DFT results

With r2SCAN+rVV10, we obtain for RhCoCu2Al6 (space group P3m1) a density of states within about 0.4 eV of the Fermi level of 0.331 states/eV per atom.

With r2SCAN, we obtain for the (110) surface of Pb3Sn2S3Se2 (space group I4mm) (11.8 Å film) an ionization potential of 4.55 eV.

With vdW-DF-cx, we obtain for barium incorporated on the yttrium sublattice (BaY) in hexagonal YH₃O₃ (1 of 4 replaced) (remark: doubtful: the moment doesn't fit the electron count, so bands are partly filled on this k-mesh) a net spin moment of the cell of 0.709 μB and a largest spin moment on one atom of 0.070 μB.

With HSE06, we obtain for SrMg₅ (space group P6/mmm) a density of states within about 0.4 eV of the Fermi level of 0.493 states/eV per atom.

Calculations on Y₃AuAl₃Si₂ (space group P6̄2m) with PBEsol yield a calculated band gap of 0.00 eV.

With r2SCAN, we obtain for ilmenite cobalt metatitanate a largest spin moment on one atom of 2.659 μB. In experiments on it, the ordered moment is 3.08 μB (for Co, at 1.5 K, by neutron diffraction, on a powder).

With HSE06, we obtain for a neutral sulfur vacancy (VS) (site 1 of 5) in ordered CdS₀.₈₇₅Se₀.₁₂₅ (space group Pmm2) (32-site supercell) a calculated widest gap near the Fermi level of 1.897 eV and a calculated gap between filled and empty levels of 1.897 eV.

Calculations on AgInGeO₄ (space group I4̄) with PBEsol yield a formation energy of -1.25 eV/atom.